Calculations on orthorhombic VNiAs₂ (No. 31) with MACE-MPA-0 (machine-learned potential) yield a volume of 14.9 Å3/atom.
With RPBE, we obtain for L10 PtFe (No. 123) a density of states within about 0.2 eV of the Fermi energy of 0.664 states/eV per atom, an average Fermi velocity of 5.092 10⁵ m/s, a degree of spin polarisation around EF of -46.08 % and a highest spin magnetic moment among all atomic sites of 2.998 μB. Measurements on it find an ordered moment of 2.8 μB (for Fe, by neutron diffraction, on a bulk sample).
Calculations on orthorhombic Zr₃HfO₈ (No. 21) (biaxially strained by +0.75% in the (001) plane) with r2SCAN yield a calculated energy gap of 4.55 eV.
With PBE, we obtain for rhombohedral ZnGeAs₂ (No. 160) a ρ_calc of 5.032 g/cc, a mean nearest-neighbor separation of 2.459 Å, a lattice parameter a of 4.078 Å, a lattice parameter c of 19.79 Å and a shortest interatomic distance involving Zn of 2.419 Å. Experimentally, ZnGeAs2 (chalcopyrite, I-42d) has a density of 5.32 g/cm³.
Calculations on monoclinic SnGeBi₂Sb₂Te₈ (No. 3) with PBE yield a volume of 35.0 Å3/atom.
With PET-OMat-S (machine-learned potential), we obtain for hexagonal Sn₂Al₂CeLa (No. 187) an isotropic shear modulus μ (Hill approximation) of 32.72 GPa, a Hill-averaged Young's modulus of 82.24 GPa, a single-crystal elastic constant C11 of 108.7 GPa, a single-crystal elastic constant C12 of 48.19 GPa, a single-crystal elastic constant C13 of 39.40 GPa and a single-crystal elastic constant C33 of 61.20 GPa.
Calculations on TiSiC2 (P3m1) with r2SCAN yield an E_form of -0.28 eV atom⁻¹.
With rev-vdW-DF2, we obtain for Sn2AsBr (Pmn21) (+2% biaxial strain in the (010) plane) a hole effective mass mh* harmonically averaged over directions of 0.388 mₑ, a ΔE vs. the undeformed cell of 3.473 meV atom⁻¹ and a mean in-plane stress (negative in compression) of 0.946 GPa.
With LDA, we obtain for Ge9Si (R3m) (+1.2% biaxial strain in the (0001) plane) a ΔE vs. the undeformed cell of 3.233 meV atom⁻¹ and a mean in-plane stress (negative in compression) of 2.034 GPa.
With PBE, we obtain for monoclinic V₂LiO₄ (No. 11) a lattice parameter a of 5.037 Å, a unit-cell parameter b of 5.795 Å, a lattice parameter c of 5.299 Å, a ρ_calc of 3.712 g/cc, a mean nearest-neighbor separation of 1.933 Å and a lattice parameter β (conventional cell) of 91.25 degrees.
Calculations on rhombohedral In₂NAs (No. 160) (biaxially strained by -0.5% in the (112̄0) plane) with SevenNet-l3i5 (machine-learned potential) yield a volume of 21.7 Å3/atom.
With PBEsol, we obtain for rhombohedral Mo₂TiB₆ (No. 166) an E_form of -0.63 eV atom⁻¹.